Formula, Space group, System, Functional, Remark, Heat of formation [eV atom⁻¹], experiment
Mn2Fe3Pt3Ni4, Pm, -, PET-OMat-S (machine-learned potential), -, -0.2, -
Rb2KScH6, Fm-3m, -, MACE-MPA-0 (machine-learned potential), -, -0.3, -
α-MoSi2, I4/mmm, -, DFT (LDA), doubtful: it includes the strain energy of another functional's geometry, -0.6, "formation enthalpy -137 kJ/mol (give or take 0.016, at 298 K, by combustion calorimetry)"
Ca2Ir2SO5, Cm, -, SevenNet-l3i5 (machine-learned potential), -, -1.4, -
SnSSe, C2/m, -, MACE-MPA-0+D3(BJ) (machine-learned potential), -, -0.5, -
zinc-blende iron mononitride, -, -, revPBE, doubtful, -0.1, -
vanadium disulfide, P6_3/mmc, "2D sheet, 1L", SevenNet-0 (machine-learned potential), doubtful: it includes the strain energy of another functional's geometry, -0.8, -
HfNb3S8, P-3m1, -, PBE+D3(BJ), -, -1.3, -
lacunar spinel GaNb4Se8, -, -, DFT-PBEsol, -, -0.9, -
Sb2SeTe2, R3m, "2D sheet, 1L", SevenNet-0 (machine-learned potential), doubtful: it includes the strain energy of another functional's geometry, -0.2, -
Zr2Rh2BiSb, R3m, -, PET-MAD-S 1.6 (machine-learned potential), -, -1.0, -
PdSeS, Pca2_1, -, DFT (LDA), doubtful: it includes the strain energy of another functional's geometry, -0.3, -